Calculated properties

Within PBE0, cadmoindite (cadmium indium sulfide) is found to have a volume per atom of 23.1 Å3/atom. In the lab, it shows a volume of 22.48 Å³/atom (diffraction).
Within optB88-vdW, Ba6Al4(B6O13)(B6O14)(BO3)2 [P-1] is found to have a volume per atom of 12.6 Å3/atom. When it is measured, the volume is 12.44 Å³/atom (290 K, diffraction).
Within revPBE+D3, D022 tantalum trialuminide is found to have a volume per atom of 15.2 Å3/atom. In experiments on it, the volume is 15.75 Å³/atom (293 K, diffraction).
Within r2SCAN, Ba4Ga4SnSe12 [P-421c] is found to have a volume per atom of 29.6 Å3/atom. Measurements on it find a volume of 28.69 Å³/atom (153 K, diffraction).
Within HSE06+D3, CoPS3 (cobalt phosphorus trisulfide) [C2/m] (remark: D3 may have made this false) is found to have a volume per atom of 18.3 Å3/atom.
Hg2SO4 [P2/c] was studied in r2SCAN, where its volume per atom equals 16.9 Å3/atom. When Hg2SO4 (P2/c) is measured, the volume is 16.59 Å³/atom (295 K, diffraction).
Within B3LYP, tetragonal potassium azide [I4/mcm] is found to have a volume per atom of 17.5 Å3/atom. Measurements on KN3 (I4/mcm) find a volume of 16.62 Å³/atom (diffraction).
Within HSE06, CoP2 [P21/c] is found to have a volume per atom of 12.7 Å3/atom.